First-principles data

TiRuRh2 (space group P4/mmm) was studied in OFR2, where its V/N equals 13.8 A^3/atom.
Within HSE06, Sr2ThLi2S5 (space group C2/m) is found to have a V/N of 23.2 A^3/atom.
Ti2NbAl3 (space group Cmmm) was studied in LDA, where its V/N equals 15.5 A^3/atom.
Within HSE06, SiGe (space group Imm2) ((001) in-plane biaxial strain of -1.6%) is found to have a V/N of 22.1 A^3/atom.
rock-salt lead monotelluride (space group Fm-3m) (+1.2% [111] uniaxial strain) was studied in GFN1-xTB (tight binding), where its V/N equals 30.2 A^3/atom. When unstrained PbTe (Fm-3m) is measured, the volume is 33.60 Å³/atom (diffraction).
Within HSE12s, half-Heusler HfPdSn (space group F-43m) is found to have a V/N of 20.7 A^3/atom. Measurements on it find a volume of 20.83 Å³/atom (diffraction).
TaTiSi2As2 (space group P4mm) was studied in PBEsol, where its V/N equals 15.5 A^3/atom.
SrSc2S2Se2 (space group Cccm) was studied in PET-OMAD-S (machine-learned potential), where its V/N equals 26.4 A^3/atom.